Simulation summary

We ran DFT-PBEsol on Fe2NiGa [I4/mmm] and found that its magnetic moment is 1.12 μ_B/atom. In experiments on Fe2NiGa (inverse Heusler, Hg2CuTi type, F-43m), the saturation moment per atom is 1.222 μB (SQUID magnetometry).
When the (100) Pt4Ni3Sn surface [I4/mmm] (9.7 Å thick film) is calculated with DFT-r2SCAN, the magnetic moment is 0.42 μ_B/atom.
When the (110) MgVCo2 surface [P4/mmm] (4.0 Å thick film) is calculated with r2SCAN+rVV10 (remark: doubtful), the magnetic moment is 0.26 μ_B/atom.
We ran HSE06+D3 on VCdI4 [C2/m] and found that its magnetic moment is 0.50 μ_B/atom.
When a (001) thin film of Pt5Ni4 (approx. thickness: 8 Å, orientation: {210} (parent cubic basis), substitution: Ir for outermost Ni) is calculated with DFT-HSE06, the magnetic moment is 0.64 μ_B/atom.
When the (001) surface of CmAs [Fm-3m] (5.8 Å film) is calculated with DFT-HSE06, the magnetic moment is 3.50 μ_B/atom.
We ran SOGGA on Np2TaRh9 [P-3m1] (remark: doubtful: the cell isn't fully relaxed) and found that its magnetic moment is 0.00 μ_B/atom.
We ran GAM on the (010) surface of Fe2C [Pbcm] (7.3 Å film) and found that its magnetic moment is 1.39 μ_B/atom.
We ran DFT-PBEsol on the (10-10) NbCrSi surface [P-62m] (5.7 Å thick film) and found that its magnetic moment is 0.44 μ_B/atom.
We ran DFT-PBEsol on a (100) thin film of Co3Ga (thickness ~7 Å, In replacing the outermost Ga atoms) and found that its magnetic moment is 1.06 μ_B/atom.
When elpasolite Rb2NaCuF6 is calculated with PBEsol+U, the magnetic moment is 0.20 μ_B/atom.
We ran DFT-PBEsol on Cs2MgCrH6 [P-3m1] and found that its magnetic moment is 0.20 μ_B/atom.
When CoNi3 [R-3m] is calculated with DFT-r2SCAN, the magnetic moment is 1.00 μ_B/atom. As measured, Co0.25Ni0.75 (alloy, Fm-3m) has a saturation moment per atom of 0.89 μB.
We ran r2SCAN+rVV10 on CoNi4 [I4/m] and found that its magnetic moment is 0.96 μ_B/atom.
We ran PBEsol+SOC on the (100) surface of PuCu2Si2 [I4/mmm] (3.9 Å film) (remark: not the ground state) and found that its magnetic moment is 0.96 μ_B/atom.
When NiTaO4 [I41md] is calculated with r2SCAN+rVV10, the magnetic moment is 0.17 μ_B/atom.
When Co2Pt3Ni [P-3m1] is calculated with DFT-r2SCAN, the magnetic moment is 0.95 μ_B/atom.
When the (010) Sc2Mn2Ga2C surface [C2/m] (4.9 Å thick film) is calculated with DFT-r2SCAN, the magnetic moment is 1.05 μ_B/atom.
When the (10-11) Fe3SnGe surface [R-3m] (4.2 Å thick film) is calculated with DFT-PBEsol, the magnetic moment is 1.21 μ_B/atom.
When InSnCrF6 [P3] is calculated with HSEsol, the magnetic moment is 0.33 μ_B/atom.
When the (001) surface of Ti6TaCo5 [Immm] (12.6 Å film) is calculated with DFT-r2SCAN (remark: doubtful), the magnetic moment is 0.18 μ_B/atom.
When an isolated sheet of CrGaSe3 [P21/m] (2 monolayers) is calculated with DFT (LDA), the magnetic moment is 0.60 μ_B/atom.
When the (100) Ni4Al surface [Imma] (7.6 Å thick film) is calculated with DFT-PBEsol, the magnetic moment is 0.13 μ_B/atom.
We ran SOGGA on the (110) MnRuNiAl surface [F-43m] (6.2 Å thick film) and found that its magnetic moment is 0.93 μ_B/atom.